First-principles data

| Compound | Symmetry | System | experimental value | Theory | Remark | Electron affinity (EA) [eV] |
|---|---|---|---|---|---|---|
| In3Ga2AsSb4 | Cm | (010) surface, 8.9 Å film | - | r2SCAN | - | 3.86 |
| monoclinic AlCuSTe | Cc, #9 | (010) surface, 15.9 Å film | - | PBEsol+D3 | - | 3.96 |
| trigonal Al2InScN4 | P3m1, #156 | (11-20) surface, 8.3 Å film | - | PBEsol | - | 3.33 |
| rutile tin dioxide | P42/mnm, #136 | (101) surface, 5.3 Å film | SnO2 (P42/mnm): electron affinity = 4.8 eV | HSE06 | - | 6.00 |
| tetragonal tin monosulfide (SnS) | I4/m, #87 | (100) surface, 16.6 Å film | SnS (orthorhombic (GeS-type, Pnma)): electron affinity = 3.78 eV ((100) face, photoemission plus optical absorption) | rev-vdW-DF2 | - | 4.04 |
| SrCuBi | R3m | (11-20) surface, 9.1 Å film | - | PBEsol | - | 3.32 |
| cubic NaKRbSb | F-43m, #216 | (110) surface, 11.5 Å film | - | HSE06 | - | 1.99 |
| NbS2H | R3m | sheet, 3 layers | - | r2SCAN+D3(BJ) | doubtful | 4.37 |
| cubic Cs2PoI6 | Fm-3m, #225 | (111) surface, 20.3 Å film | - | BLYP+D3(BJ) | - | 4.03 |
| trigonal Cd2PbSTe2 | P3m1, #156 | (11-20) surface, 9.3 Å film | - | PBEsol | - | 3.46 |
| triclinic HgTeCl | P-1, #2 | ultrathin sheet, 4 layers | - | HSE06+D3 | - | 4.31 |
| Ca4GeS5 | - | (100) slab, about 9 Å thick (on the ordered crystal's own axes), with Cd for the outermost Ca | - | r2SCAN | - | 3.61 |